Simulation summary

formula  symmetry  case  functional  remark  result  experimental value
(100) SnCuO2 surface  No. 129  thickness t = 5.7 Å  DFT (PBEsol)  -  density of states within about 0.2 eV of the Fermi level 0.402 states/eV per atom  -
Al2AsP  P-4m2  -  DFT (PBE)  doubtful  mean electronic relative permittivity 8.791; long-wavelength refractive index (mean over directions) 2.965  -
Sn2SSeTe2  No. 156  -  DFT-LDA  -  density of states within about 0.4 eV of the Fermi level 0.392 states/eV per atom  -
MgSnAs2  No. 160  -  vdW-DF-cx  -  computed band gap 0.00 eV  -
Zr3GeO8  No. 121  neutral missing Zr atom (8-fold site), 24-atom supercell, referenced to the pure elements  SevenNet-0 (machine-learned potential)  -  formation energy 16.32 eV  -
ordered W0.25Mo0.75Te2  No. 6  Sb incorporated on the Te sublattice (site 1 of 8), 12.5% Sb-doped  DFT (r2SCAN)  -  density of states within about 0.4 eV of the Fermi level 0.292 states/eV per atom  -
Nb2O5 (niobium(V) oxide)  No. 59  (010) surface plane, thickness t = 19.3 Å  HSE06@PBE  -  computed smallest direct gap 3.840 eV  bulk Nb2O5 (orthorhombic, Pbam): band gap = 3.5 eV
Si2GeSn  R3m  (11-20) surface, 8.1 Å film, hydrogen-capped  PET-OMAD-S (machine-learned potential)  -  surface energy relative to the bulk and H2 molecules 0.145 J/m²  -
LaSi2TaO8  No. 119  -  MACE-MPA-0 (machine-learned potential)  -  bulk modulus 179 GPa  -
CuO (cupric oxide)  No. 131  (101) surface plane, thickness t = 10.1 Å  DFT (r2SCAN)  -  work function 5.49 eV  CuO (C2/c): work function = 5.34 eV (photoelectric threshold of semiconductor, surface possibly not fully clean)
Al3GaP2As2  No. 6  -  DFT (PBEsol)  -  volume 21.6 Å³ per atom  -
TiMoS2Te2  No. 187  Br incorporated on the S sublattice, 1 of 8 replaced  DFT-LDA  doubtful: it includes the strain energy of another functional's geometry  substitution energy 1.15 eV  -
6R-calcium disilicide  -  -  WC  -  density of states within about 0.4 eV of the Fermi level 0.185 states/eV per atom  -
(11-20) ordered GaP0.6As0.4 surface  No. 160  thickness t = 7.8 Å  DFT-LDA  -  computed band gap 1.01 eV  bulk GaP0.6As0.4 (alloy, F-43m): band gap = 2.1 eV (300 K)
Al4BSb5  No. 44  -  DFT (PBEsol)  -  volume 26.8 Å³ per atom  -
SnGeSi4  No. 44  -  DFT (PBEsol)  doubtful: the gap is so narrow that the bands may be inverted  hole mass (harmonic mean over directions) 0.153 m_e  -
(110) chalcopyrite-type zinc tin phosphide surface  -  thickness t = 6.0 Å  HSE06@PBE  -  computed smallest direct gap 1.017 eV  bulk ZnSnP2 (I-42d): band gap = 1.62 eV
CdZnGe2O6  No. 146  -  DFT (PBEsol)  -  formation energy -1.52 eV per atom  -
CoAuAs2S2  No. 4  -  MACE-MPA-0 (machine-learned potential)  -  formation energy -0.24 eV per atom  -
W4Mo  Fmmm  (010) surface, 4.5 Å film  DFT (PBEsol)  doubtful  density of states within about 0.2 eV of the Fermi level 1.061 states/eV per atom  -
(0001) C40 tantalum disilicide surface  No. 181  thickness t = 4.4 Å  vdW-DF-cx  -  density of states within about 0.2 eV of the Fermi level 0.608 states/eV per atom  -
LiBGeO4  I-4  Hg substituting for Li, under -1.2% of biaxial strain in the (001) plane, 1 in 8  PBE+D3(BJ)  doubtful: it includes the strain energy of another functional's geometry  substitution energy 6.68 eV  -
ordered Sn0.375Ge0.375Si0.25  No. 42  -  PET-OMat-S (machine-learned potential)  -  formation energy 0.09 eV per atom  -
(100) ordered In0.5Ga0.5P surface  No. 31  thickness t = 6.0 Å  DFT (PBEsol)  -  electron affinity 4.75 eV  -
ZrO2 (zirconium dioxide)  -  (100) thin film, thickness ~7 Å, Se replacing the outermost O atoms  DFT (PBEsol)  -  computed band gap 0.20 eV  -
InBi  P4/nmm  Sn substituting for Bi, 6.25% Sn  revPBE  -  density of states within about 0.4 eV of the Fermi level 0.370 states/eV per atom  -
Ni (nickel)  No. 139  Zn substitutional, 6.25% Zn doping, +1.5% biaxial strain in the (001) plane  DFT (PBE)  -  lattice constant a 2.525 Å; lattice constant c 3.485 Å; mean distance from the doped site to its 12 nearest neighbours 2.527 Å; change in volume per atom 0.923 %  -
Zn2SnGeO6  No. 146  Li incorporated on the Zn sublattice (3-fold site), 25% Li-doped  DFT-LDA  -  computed widest gap near the Fermi level 2.388 eV; computed gap between filled and empty levels 0.000 eV  -
CuAu-I-type GaSb0.5As0.5  -  -  DFT (PBEsol)  -  shear modulus (Hill average) 34.31 GPa; Young's modulus (Hill average) 86.48 GPa; energy of mixing from GaSb and GaAs in the F-43m structure 28.01 meV/atom; Poisson's ratio (Hill average) 0.260; longitudinal speed of sound in a polycrystal 4.420 km/s; transverse speed of sound in a polycrystal 2.516 km/s  -
Ga2Al2As3P  Pm  -  MACE-MPA-0+D3(BJ) (machine-learned potential)  -  formation energy -0.41 eV per atom  -
1T-ferrous chloride  -  2D slab, thickness of 2 layers  PW91  -  net magnetic moment 1.33 μB per atom  -
GeSn2N4  No. 6  -  GLLB-SC  -  mean electron effective mass 0.17 electron masses  -